Simulation summary

* In$_{3}$GaSe$_{4}$ (indium gallium selenide) in P3m1, Zn$_\text{Ga}$ defect, 1 in every 4 substituted: PBE+D3(BJ) lattice constant a 3.977 Å, lattice constant c 16.42 Å, mean distance from the doped site to its 4 nearest neighbours 2.531 Å, change in volume per atom -0.898 %
* Nb$_{3}$AsP$_{2}$ in Cm: PBEsol lattice constant a 15.21 Å, lattice constant b 3.357 Å, lattice constant c 10.10 Å, β of the conventional cell 131.5 °
* Ge$_{2}$Si in I$\bar{4}$m2: PBE lattice constant a 4.005 Å, lattice constant c 16.96 Å
* KNaI2 in R-3m: PBEsol lattice constant a 4.719 Å, lattice constant c 23.43 Å
* RuBr$_{3}$ (ruthenium bromide) in P6$_{3}$/mcm, biaxially strained by +1.2% in the (0001) plane: rev-vdW-DF2 lattice constant a 6.485 Å, lattice constant c 5.819 Å [experimental value: unstrained RuBr3 (P63/mcm): a = 6.487, c = 5.859 Å (293 K, diffraction)]
* TiZrN$_{2}$ (titanium zirconium nitride) in R$\bar{3}$m: PBE lattice constant a 3.140 Å, lattice constant c 15.30 Å
* W$_{3}$MoGe$_{2}$Si$_{6}$ in Imm2, Zn$_\text{Si}$ defect (next to 2 Ge, 3 Si and 5 W), x_Zn = 8.33%: PBE lattice constant a 4.602 Å, lattice constant b 4.601 Å, lattice constant c 16.08 Å, mean distance from the doped site to its 10 nearest neighbours 2.675 Å, change in volume per atom 0.647 %
* TiIrO4 in Cmmm, In substituting for Ir, 1 in 4: PBEsol lattice constant a 6.489 Å, lattice constant b 6.516 Å, lattice constant c 3.072 Å, mean distance from the doped site to its 6 nearest neighbours 2.120 Å, change in volume per atom 2.342 %
* WGeSi in I4mm, Sb$_\text{Ge}$ defect, 1 in every 9 substituted: PBEsol lattice constant a 3.272 Å, lattice constant c 8.087 Å, mean distance from the doped site to its 10 nearest neighbours 2.734 Å, change in volume per atom 2.032 %
* TiMo$_{3}$N$_{4}$ (titanium molybdenum nitride) in P$\bar{6}$m2: PBEsol lattice constant a 2.828 Å, lattice constant c 11.23 Å
* MoP (molybdenum phosphide) in P3m1: PBE lattice constant a 3.241 Å, lattice constant c 3.194 Å
* Sn$_{3}$Ge$_{5}$ (tin germanide) in R3, Si$_\text{Ge}$ defect (next to 4 Ge), 1 in every 20 substituted: PBE lattice constant a 10.35 Å, lattice constant c 6.532 Å, mean distance from the doped site to its 4 nearest neighbours 2.489 Å, change in volume per atom -0.562 %
* NiO (nickel oxide) in R$\bar{3}$m, Bi$_\text{Ni}$ defect, -3% biaxial strain in the (0001) plane, 1/14 doping: PBE lattice constant a 2.881 Å, lattice constant c 7.856 Å, mean distance from the doped site to its 6 nearest neighbours 2.318 Å, change in volume per atom 4.957 %
* rutile CrO$_{2}$: PBEsol lattice constant a 4.397 Å, lattice constant c 2.890 Å, density 4.993 g/cm³, mean distance to the nearest neighbour 1.886 Å, shortest distance between two atoms 1.886 Å [experimental value: a = 4.421 Å (rutile), density 4.89 g/cm³ (tetragonal, 298 K)]
* Hf$_{2}$CO in R$\bar{3}$m: PBEsol lattice constant a 3.225 Å, lattice constant c 15.83 Å
* Si$_{3}$Ge$_{2}$Sn in Imm2: PBEsol lattice constant a 4.014 Å, lattice constant b 4.035 Å, lattice constant c 17.13 Å
* intermetallic AgCu$_{2}$Sn in P2$_{1}$/m: LDA lattice constant a 4.841 Å, lattice constant b 4.346 Å, lattice constant c 5.628 Å, β of the conventional cell 91.89 °
* TaNbN$_{2}$ (tantalum niobium nitride) in Cmc2$_{1}$: r2SCAN lattice constant a 5.762 Å, lattice constant b 5.889 Å, lattice constant c 5.100 Å, density 11.59 g/cm³, mean distance to the nearest neighbour 2.222 Å, shortest distance between two atoms 2.222 Å
* WMoN$_{2}$ (tungsten molybdenum nitride) in P6$_{3}$/mmc, Ti$_\text{W}$ defect, 1 in every 8 substituted: PBEsol lattice constant a 2.831 Å, lattice constant c 11.35 Å, mean distance from the doped site to its 6 nearest neighbours 2.123 Å, change in volume per atom -0.607 %
* YAl$_{3}$N$_{4}$ (yttrium aluminum nitride) in P3m1, S$_\text{N}$ defect (site 2 of 4), 1 in every 16 substituted: PBE lattice constant a 3.322 Å, lattice constant c 10.78 Å, mean distance from the doped site to its 4 nearest neighbours 2.288 Å, change in volume per atom 4.164 %
* delafossite PdCoO$_{2}$: PBE lattice constant a 2.862 Å, lattice constant c 17.84 Å, density 7.765 g/cm³, mean distance to the nearest neighbour 1.937 Å, shortest distance between two atoms 1.911 Å [experimental value: a = 2.831, c = 17.746 Å (delafossite 3R, hexagonal setting, powder X-ray diffraction)]
* PbTiO3 in P4mm: LDA lattice constant a 3.865 Å, lattice constant c 4.032 Å [experimental value: a = 3.9, c = 4.142 Å (tetragonal perovskite, 298 K, X-ray powder diffraction)]
* NaCuO (sodium copper oxide) in I4/mmm, Co$_\text{Cu}$ defect, 1 in every 12 substituted: PBEsol lattice constant a 8.730 Å, lattice constant c 4.706 Å, mean distance from the doped site to its 2 nearest neighbours 1.768 Å, change in volume per atom -0.149 %
* epsilon-Bi$_{2}$O$_{3}$: PBEsol lattice constant a 4.921 Å, lattice constant b 12.65 Å, lattice constant c 5.615 Å, density 8.856 g/cm³, mean distance to the nearest neighbour 2.138 Å, shortest distance between two atoms 2.119 Å [experimental value: a = 4.955, b = 12.73, c = 5.585 Å (293 K, diffraction, on the paper's own axes); Bi2O3 (α (bismite), P21/c): density 9.371 g/cm³ (298 K, X-ray density)]